formula & symmetry & case & functional & remark & result & experiment \\
\hline
monoclinic ZrPt$_3$Se$_8$ & C2/m & -1.5% strain applied along the [001] axis & PBE & - & electronic DOS in a window of about ±0.4 eV centered on the Fermi energy 0.247 states/eV per atom & - \\
orthorhombic ordered W$_{0.25}$Mo$_{0.75}$S$_2$ & Pmm2 & +1.2% biaxial strain parallel to (010) & GFN1-xTB (tight binding) & doubtful: it relaxed to a cell whose proportions differ from the given one's by over 8% & directional harmonic mean hole mass ⟨1/m$_h$*⟩⁻¹ 0.892 m₀; total energy per atom referenced to zero strain 3.092 meV/atom; average of the two in-plane principal stresses (tension taken as positive) 2.300 GPa & - \\
Zn3SeTe2 & P3m1 & - & PET-OMAD-S (machine-learned potential) & - & bulk modulus B$_0$ 53 GPa & - \\
trigonal ordered W$_{0.5}$Mo$_{0.5}$S$_{1.75}$Se$_{0.25}$ & P3m1 & +2% biaxial strain parallel to (0001) & PBE+D3(BJ) & doubtful: the gap is so narrow that the bands may be inverted & m$_e$* 0.61 m₀ & - \\
Bi2TeSe & P3m1 & - & PBE+D3(BJ) & - & modulus of rigidity (Hill average) 24.19 GPa; E$_{VRH}$ 60.71 GPa; second-order elastic constant C$_{11}$ 82.13 GPa; second-order elastic constant C$_{12}$ 22.55 GPa; second-order elastic constant C$_{13}$ 29.56 GPa; second-order elastic constant C$_{33}$ 50.53 GPa & - \\
hexagonal LuNi$_5$ & P6/mmm & -1% strain applied along the [1-100] axis & MACE-MPA-0 (machine-learned potential) & - & total energy per atom referenced to zero strain 0.829 meV/atom; uniaxial stress (tension positive) -2.010 GPa & - \\
tetragonal NbMoC & P4/nmm & - & LDA & - & electronic DOS in a window of about ±0.2 eV centered on the Fermi energy 0.520 states/eV per atom & - \\
orthorhombic ordered Ba$_{0.5}$Sr$_{0.5}$ZrO$_3$ & Pmm2 & - & revTPSS & doubtful & directional harmonic mean hole mass ⟨1/m$_h$*⟩⁻¹ 1.203 m₀ & - \\
AuAgSc2 & Fm-3m & - & PBE & - & electronic DOS in a window of about ±0.2 eV centered on the Fermi energy 0.824 states/eV per atom; average Fermi velocity 3.974 10⁵ m/s; modulus of rigidity (Hill average) 33.12 GPa; E$_{VRH}$ 88.85 GPa; second-order elastic constant C$_{11}$ 120.3 GPa; second-order elastic constant C$_{12}$ 79.92 GPa & - \\
orthorhombic Mn2SeSO8 & Amm2 & - & r2SCAN & - & m$_e$* 0.54 m₀ & - \\
orthorhombic FePtPdNi & Pmmm & under uniaxial strain of +2% in the [010] direction, other dimensions fixed & EAM (force field) & - & total energy per atom referenced to zero strain 3.932 meV/atom; uniaxial stress (tension positive) 4.822 GPa & - \\
Ni2GeSi & Pmc21 & +3% biaxial strain in the (001) plane, other dimensions held & PBE & - & calculated bandgap energy 0.00 eV & - \\
TbGdPt2Si4 & Immm & - & PBE+U & - & volume 18.3 A^3/atom & - \\
trigonal In$_2$AlAsSb$_2$ & P3m1 & - & PBEsol & doubtful & electronic DOS in a window of about ±0.2 eV centered on the Fermi energy 0.045 states/eV per atom & - \\
tetragonal Al$_2$O$_3$ & P-4m2 & - & PBEsol & - & calculated density 3.314 g cm⁻³; average nearest-neighbor distance 1.941 angstrom; lattice parameter a 3.289 angstrom; unit cell dimension c 4.722 angstrom; average distance from the Al site to its 6 nearest neighbors 1.984 angstrom & Al2O3 (phase not stated): density = 3.986 g/cm³ (X-ray) \\
zinc-blende CdSe & - & +1.5% biaxial strain parallel to (111) & PBEsol0 & - & calculated bandgap energy 1.67 eV & unstrained CdSe (zincblende, F-43m): band gap = 1.7 eV (300 K) \\
cubic CsPbBr$_3$ & Pm-3m & - & SevenNet-0 (machine-learned potential) & - & volume 43.4 A^3/atom & volume = 40.45 Å³/atom (diffraction) \\
monoclinic Hf$_2$TiSnS$_8$ & Cm & -3% biaxial strain parallel to (100) & PBE+D3(BJ) & - & lattice parameter a 13.14 angstrom; lattice constant b 3.455 angstrom; unit cell dimension c 12.05 angstrom; calculated density 5.354 g cm⁻³; average nearest-neighbor distance 2.469 angstrom; distance from titanium to the closest atom in its first coordination shell 2.374 angstrom & - \\
monoclinic W2V2S3Se5 & Pm, no. 6 & - & PBE+D3(BJ) & - & average distance from the V site to its 6 nearest neighbors 2.438 angstrom & - \\
Cs2Ni2Cl3I3 & Cm & +0.5% uniaxial strain along [001] & CHGNet 0.3.0+D3(BJ) (machine-learned potential) & doubtful & volume 31.5 A^3/atom & - \\
InS & C2/m & - & PBE+D3(BJ) & - & directional harmonic mean hole mass ⟨1/m$_h$*⟩⁻¹ 0.303 m₀ & - \\
orthorhombic ordered Ge$_{0.5}$SiSn$_{0.5}$C & Imm2 & -0.75% biaxial strain parallel to (010) & r2SCAN & - & lattice parameter a 3.090 angstrom; lattice constant b 11.54 angstrom; unit cell dimension c 4.936 angstrom; calculated density 5.123 g cm⁻³; average nearest-neighbor distance 2.044 angstrom; distance from tin to the closest atom in its first coordination shell 2.401 angstrom & - \\
orthorhombic ordered Hf$_{0.25}$Zr$_{0.5}$Ti$_{0.25}$Si$_2$ & Amm2 & - & LAK & - & electronic DOS in a window of about ±0.4 eV centered on the Fermi energy 0.246 states/eV per atom & - \\
rhombohedral ScGaZnO$_4$ & R3m & - & PBE & doubtful & directional harmonic mean hole mass ⟨1/m$_h$*⟩⁻¹ 1.274 m₀ & - \\
tetragonal ordered AlP$_{0.5}$As$_{0.25}$Sb$_{0.25}$ & P-42m & -3.6% strain applied along the [110] axis & LDA & - & volume 22.1 A^3/atom & - \\
trigonal Cd$_2$AsCl & P3m1 & - & PBE & - & bulk modulus B$_0$ 23 GPa & - \\
trigonal ordered In$_{0.5}$Ga$_{0.5}$N & P3m1 & -0.5% strain applied along the [0001] axis & PBEsol & doubtful: the gap is so narrow that the bands may be inverted & directional harmonic mean hole mass ⟨1/m$_h$*⟩⁻¹ 0.144 m₀ & - \\
rhombohedral InAlO$_3$ & R32 & +2% biaxial strain parallel to (10-10) & LDA (VWN) & - & calculated bandgap energy 2.33 eV & - \\
rhombohedral ordered Ta$_{0.75}$Nb$_{0.25}$Co$_2$ & R3m & +1.5% biaxial strain parallel to (0001) & PBE & - & volume 12.9 A^3/atom & - \\
trigonal ordered In$_{0.5}$Ga$_{0.5}$Se & P3m1 & - & r2SCAN+rVV10 & - & directional harmonic mean hole mass ⟨1/m$_h$*⟩⁻¹ 0.232 m₀ & - \\
orthorhombic TiPtSi & F222 & - & SevenNet-l3i5 (machine-learned potential) & - & minimum optical phonon frequency ω$_{min}$ at the Γ point (imaginary modes negative) 18.75 cm-1 & - \\
ordered In$_{0.75}$Ga$_{0.25}$Se$_{0.75}$S$_{0.25}$ & - & sheet, under an in-plane biaxial strain of +2.4% & HSE06@PBE & doubtful & E$_{vac}$ − E$_{CBM}$ 4.51 eV & - \\